DFT-PBEsol predicts that the (111) surface of Cu2O [Pn-3m] (9.7 Å film) has an ionisation energy of 4.81 eV. Measurements on it find an ionisation energy of 5.78 eV ((111) face, 90 K, 6 eV laser photoemission). HSE06@PBE gives a freestanding sheet of monoclinic SSeSn [P2$_1$/m] (2 layers) a computed minimum direct band gap of 1.754 eV. HSE03 predicts that a (110)-oriented chalcopyrite CuInS$_2$ surface (3.9 Å film) has an electron affinity (EA) of 3.70 eV. Measurements on CuInS2 (chalcopyrite, I-42d) find an electron affinity of 4.04 eV. PBE+D3 predicts that a neutral Ge self-interstitial in orthorhombic CGe$_3$Si$_4$ [Amm2] (32-atom cell) has an electronic DOS in a window of about ±0.4 eV centered on the Fermi energy of 0.134 states/eV per atom. DFT-PBEsol predicts that Al3Co [Pm-3m] has a bulk modulus B of 137 GPa. DFT (r2SCAN) predicts that a (10$\bar{1}$0)-oriented trigonal CHfN$_2$Ti$_2$ surface [P$\bar{3}$m1] (10.7 Å film) has a γ$_{surf}$ of 3.01 J m⁻². AM05+SOC predicts that Ti3Nb2Ru5 [P2/m] has an electronic DOS in a window of about ±0.4 eV centered on the Fermi energy of 0.830 states/eV per atom. DFT-PBEsol predicts that monoclinic GeNiPd$_3$Si$_3$ [Pm] has an average distance d$_{avg}$ from Ni to the 10 nearest atoms of 2.570 Å and an average distance d$_{avg}$ from Pd to the 10 nearest atoms of 2.647 Å.